First-principles data

1. NbV3Re4 in I4/mmm, (102) surface: r2SCAN work function Φ 3.98 eV
2. Hg8Cd7PdO16 in P21/c, (011) surface: r2SCAN surface energy γ 0.64 J/m^2
3. LaNi9Ge2 in I4_1/amd, interstitial carbon: r2SCAN binding energy of a single interstitial C atom -0.13 eV, effective volume of one added carbon atom 7.4 Å3, M_tot(host cell + one C atom) − M_tot(host cell) 0.00 μB
4. WMoTe4 in P-6m2: r2SCAN+rVV10 computed Eg 0.91 eV
5. TiTaRu2IrGeSi in Cc: r2SCAN mass density 11.23 g cm⁻³, E_coh per atom 6.54 eV per atom
6. BePtBr6 in P-1: HSE06 computed Eg 2.08 eV
7. Tl3In2AlSe6 in I4/mcm: r2SCAN+rVV10 E_form -0.73 eV per atom
8. Lu2YC in P-3m1: r2SCAN+D4 (remark: the magnetic order is undecided) net spin moment 0.06 μB/atom
9. GdZr6WO16 in I422: HSEsol site magnetic moment (max.) 6.88 μB, Js 0.00 T, energetic preference for ferromagnetism over the lowest-lying alternative ordering -2 meV per magnetic atom
10. NbNiP in Pnma: r2SCAN volume per atom 12.9 Å³/atom
11. Nb3S2 in I4/mmm: r2SCAN+D4 mass density 6.49 g cm⁻³, energy above the lowest-energy combination of other phases 70 meV atom⁻¹, DOS at EF 0.37 per eV per atom
12. HfGe2 in I41/amd: r2SCAN volume per atom 17.8 Å³/atom; vs observed: HfGe2 (Cmcm): volume = 18.03 Å³/atom (diffraction)